Calculated properties

formula	symmetry	case	functional	remark	result	experimental value
Ta2CrFe	Fm-3m	+3% biaxial strain in the (001) plane, other dimensions held	LDA	-	density of states within about 0.2 eV of the Fermi energy 0.593 states/eV per atom; ⟨v_F⟩ 2.703 10⁵ m/s; E_strain 45.57 meV per atom; ⟨σ_∥⟩ (tension positive) 16.71 GPa	-
PtPd	Pmmn	-	SCAN	-	density of states within about 0.2 eV of the Fermi energy 1.744 states/eV per atom; ⟨v_F⟩ 2.894 10⁵ m/s	-
Sc2HfN3	P-3m1	-	WC	-	density of states within about 0.2 eV of the Fermi energy 0.180 states/eV per atom	-
Ba2Rh2Si3Ge3	C2	-0.75% uniaxial strain along [001]	HSE06	-	density of states within about 0.2 eV of the Fermi energy 0.348 states/eV per atom; E_strain 0.417 meV per atom; uniaxial normal stress (compression negative) -0.878 GPa	-
AuCu5	P-62m	-	HSE06	-	density of states within about 0.2 eV of the Fermi energy 0.242 states/eV per atom	-
TaRu2	Cmmm	-	OFR2	-	density of states within about 0.2 eV of the Fermi energy 0.964 states/eV per atom	-
B2 RuAl	Pm-3m	-	TASK	-	density of states within about 0.2 eV of the Fermi energy 0.718 states/eV per atom; ⟨v_F⟩ 6.187 10⁵ m/s; ħω_p (directional average) 8.338 eV; direction-averaged resistivity scaling figure of merit (ρ_0λ) 5.509 10⁻¹⁶ Ω m²	-
Al2B	P63/mmc	on the lattice of Al2C	r2SCAN+D3(BJ)	-	density of states within about 0.2 eV of the Fermi energy 0.289 states/eV per atom	-
LaZrPd2Sb2	P-3m1	-	AM05	doubtful: the average over energy may be far from the value at the Fermi level itself, and can even change the other way	density of states within about 0.2 eV of the Fermi energy 0.543 states/eV per atom	-
layered perovskite Sr2VO4	-	+2% biaxial strain in the (001) plane	LDA	-	density of states within about 0.2 eV of the Fermi energy 0.413 states/eV per atom; spin polarisation near the Fermi level 77.45 %; maximum atom-resolved spin moment 0.610 μ_B	-
RuCuGa2	Fm-3m	-	r2SCAN	-	density of states within about 0.2 eV of the Fermi energy 0.443 states/eV per atom; ⟨v_F⟩ 6.686 10⁵ m/s	-
Li3ScBi2	P-3m1	on the lattice of Li3TbBi2	PBEsol	-	density of states within about 0.2 eV of the Fermi energy 0.171 states/eV per atom	-
PtGe2	Pnnm	+2% biaxial strain in the (001) plane	HISS	-	density of states within about 0.2 eV of the Fermi energy 0.276 states/eV per atom; ⟨σ_∥⟩ (tension positive) 6.335 GPa	-
ordered Ta0.5Nb0.5P	Pmm2	-	r2SCAN+SOC	-	density of states within about 0.2 eV of the Fermi energy 0.093 states/eV per atom	-
Pt2Cu3	R-3m	-	LDA (VWN)	-	density of states within about 0.2 eV of the Fermi energy 0.368 states/eV per atom	-
CaRh2AlSi	I4mm	at 5 GPa	rMS-RPBEl	-	density of states within about 0.2 eV of the Fermi energy 0.416 states/eV per atom	-
IrAl2	Fm-3m	-	LDA	-	density of states within about 0.2 eV of the Fermi energy 0.416 states/eV per atom; ⟨v_F⟩ 8.510 10⁵ m/s	-
FeGa2Si	P63/mmc	-1.2% biaxial strain in the (0001) plane	HISS	-	density of states within about 0.2 eV of the Fermi energy 0.257 states/eV per atom; E_strain 5.605 meV per atom; ⟨σ_∥⟩ (tension positive) -5.941 GPa	-
TaNbWMo	I4/mmm	-1.5% biaxial strain in the (001) plane	r2SCAN+SOC	-	density of states within about 0.2 eV of the Fermi energy 0.603 states/eV per atom; E_strain 9.836 meV per atom; ⟨σ_∥⟩ (tension positive) -6.394 GPa	-
Ca3MgO	Pm-3m	on the lattice of Ba3MgO	WC	-	density of states within about 0.2 eV of the Fermi energy 0.595 states/eV per atom	-
Al4PN2Sb	P-4m2	-	HSE06	-	density of states within about 0.2 eV of the Fermi energy 0.169 states/eV per atom	-
Ir2Al3	I4/mmm	-	PBEsol	-	density of states within about 0.2 eV of the Fermi energy 0.555 states/eV per atom; ħω_p (directional average) 4.606 eV; basal-plane Drude plasma energy ħω_p 5.434 eV; Drude plasma energy ħω_p along the c axis 2.140 eV; direction-averaged resistivity scaling figure of merit (ρ_0λ) 10.97 10⁻¹⁶ Ω m²; ρ_0λ within the basal plane 7.933 10⁻¹⁶ Ω m²	-
NiSiP	F-43m	-	r2SCAN	-	density of states within about 0.2 eV of the Fermi energy 0.507 states/eV per atom; ⟨v_F⟩ 5.890 10⁵ m/s	-
rock-salt HfN	Fm-3m	+0.8% uniaxial strain along [111]	optB88-vdW	-	density of states within about 0.2 eV of the Fermi energy 0.309 states/eV per atom; ⟨v_F⟩ 10.60 10⁵ m/s; E_strain 0.704 meV per atom; uniaxial normal stress (compression negative) 2.452 GPa	-
WVTe4	R3m	on the lattice of WMoTe4	TM	-	density of states within about 0.2 eV of the Fermi energy 0.211 states/eV per atom; spin polarisation near the Fermi level -8.75 %; maximum atom-resolved spin moment 0.963 μ_B	-
ordered Zr0.5Ti0.5Te2	P2/m	+1.8% shear strain between [010] and [100]	LDA	doubtful	density of states within about 0.2 eV of the Fermi energy 0.347 states/eV per atom	-
Hf2TiN2	R3m	on the lattice of Hf2ZrN2	PBEsol	-	density of states within about 0.2 eV of the Fermi energy 0.722 states/eV per atom; ħω_p (directional average) 2.714 eV; basal-plane Drude plasma energy ħω_p 2.663 eV; Drude plasma energy ħω_p along the c axis 2.814 eV; direction-averaged resistivity scaling figure of merit (ρ_0λ) 16.34 10⁻¹⁶ Ω m²; ρ_0λ within the basal plane 16.16 10⁻¹⁶ Ω m²	-
hexagonal FeGe	P6/mmm	-3% biaxial strain in the (10-10) plane	HISS	-	density of states within about 0.2 eV of the Fermi energy 0.243 states/eV per atom; spin polarisation near the Fermi level 2.49 %; maximum atom-resolved spin moment 2.894 μ_B	unstrained FeGe (P6/mmm): ordered moment 1.6 μB (single crystal, for Fe, 4.2 K, single-crystal neutron diffraction)
In2Al2PSb3	R3m	-	LDA	-	density of states within about 0.2 eV of the Fermi energy 0.053 states/eV per atom	-
BaLaAg2Sb2	P-3m1	on the lattice of BaLaPd2Sb2	vdW-DF3-opt2	-	density of states within about 0.2 eV of the Fermi energy 0.558 states/eV per atom	-
ScTa2Al4	I4/mmm	-	r2SCAN+SOC	-	density of states within about 0.2 eV of the Fermi energy 0.367 states/eV per atom	-
Zr3In2Zn	P4/mmm	-	r2SCAN	-	density of states within about 0.2 eV of the Fermi energy 0.637 states/eV per atom; ħω_p (directional average) 3.654 eV; basal-plane Drude plasma energy ħω_p 4.265 eV; Drude plasma energy ħω_p along the c axis 1.916 eV; direction-averaged resistivity scaling figure of merit (ρ_0λ) 17.36 10⁻¹⁶ Ω m²; ρ_0λ within the basal plane 12.70 10⁻¹⁶ Ω m²	-